Within r2SCAN+rVV10, Hg1 Se2 Sn1 [P3m1, #156] is found to have a mass per unit volume of 6.428 g/cm3, a mean NN distance of 2.681 Å, a lattice parameter a of 4.231 Å, a length of lattice vector c of 15.90 Å and an average distance from the Hg site to its 3 nearest neighbors of 2.578 Å. SnSi3Bi4S4 [P1] was studied in rev-vdW-DF2, where its mass per unit volume equals 5.743 g/cm3, its mean NN distance equals 2.404 Å, its lattice parameter a equals 6.401 Å, its b equals 7.104 Å, its length of lattice vector c equals 8.090 Å and its average distance from the Bi site to its 3 nearest neighbors equals 2.887 Å. Within r²SCAN, Ta5CoRu5Pt [Imm2] is found to have a mass per unit volume of 15.13 g/cm3, a mean NN distance of 2.622 Å, a lattice parameter a of 4.275 Å, a b of 12.78 Å, a length of lattice vector c of 6.685 Å and a mean radius of the first coordination shell around the tantalum site of 2.750 Å. Within r²SCAN, C1 Ge6 Si5 [P3m1, #156] is found to have a mass per unit volume of 4.095 g/cm3, a mean NN distance of 2.295 Å, a lattice parameter a of 3.829 Å, a length of lattice vector c of 18.78 Å and an average distance from the Si site to its 4 nearest neighbors of 2.357 Å. Within r²SCAN, Au4 Ca1 In2 [I4/mmm, #139] is found to have a mass per unit volume of 12.09 g/cm3, a mean NN distance of 2.861 Å, a lattice parameter a of 7.108 Å, a length of lattice vector c of 5.752 Å and an average distance from the In site to its 10 nearest neighbors of 2.929 Å. In2Fe2STe3 [P3m1] was studied in r2SCAN+D3(BJ), where its mass per unit volume equals 5.371 g/cm3, its mean NN distance equals 2.527 Å, its lattice parameter a equals 4.102 Å, its length of lattice vector c equals 16.04 Å and its average distance from the Fe site to its 4 nearest neighbors equals 2.469 Å. Fe1 Ti5 [Cmmm, #65] was studied in r²SCAN, where its mass per unit volume equals 5.216 g/cm3, its mean NN distance equals 2.596 Å, its lattice parameter a equals 4.490 Å, its b equals 13.86 Å, its length of lattice vector c equals 3.019 Å and its average distance from the Ti site to its 12 nearest neighbors equals 2.855 Å. Within r²SCAN, HfTa3V4 [P4/mmm] is found to have a mass per unit volume of 11.86 g/cm3, a mean NN distance of 2.739 Å, a lattice parameter a of 4.508 Å, a length of lattice vector c of 6.373 Å and an average distance from the V site to its 8 nearest neighbors of 2.761 Å. In experiments on C2 N2 Zn1 (phase not stated) at ambient pressure, the density is 1852 kg/m³ (298 K). Within HSE06+D3, C2 N2 Zn1 [I-42d, #122] (12 GPa) is found to have a mass per unit volume of 3.088 g/cm3, a mean NN distance of 1.304 Å, a minimum distance from N to its nearest neighbors of 1.151 Å, a maximum distance from N to its first-shell neighbors of 1.151 Å and a volumetric strain of -40.82 %. In experiments on CdTiO3 (Pnma), the density is 6.5 g/cm³ (orthorhombic, 298 K) and a = 5.422, b = 7.619, c = 5.307 Å (300 K, high-resolution neutron powder diffraction, on the paper's own axes). Within r²SCAN, cadmium titanate [Pnma, #62] is found to have a mass per unit volume of 6.255 g/cm3, a mean NN distance of 2.028 Å, a lattice parameter a of 5.438 Å, a b of 7.641 Å, a length of lattice vector c of 5.322 Å and an average distance from the Ti site to its 6 nearest neighbors of 1.971 Å. CaAgBi [P4/nmm] was studied in r²SCAN, where its mass per unit volume equals 7.345 g/cm3, its mean NN distance equals 3.091 Å, its lattice parameter a equals 4.649 Å, its length of lattice vector c equals 7.467 Å and its average distance from the Ag site to its 12 nearest neighbors equals 3.184 Å. ZrRu2N [P4/nmm] was studied in GGA-PBEsol, where its mass per unit volume equals 9.875 g/cm3, its mean NN distance equals 2.255 Å, its lattice parameter a equals 3.153 Å, its length of lattice vector c equals 10.40 Å and its mean radius of the first coordination shell around the ruthenium site equals 2.545 Å.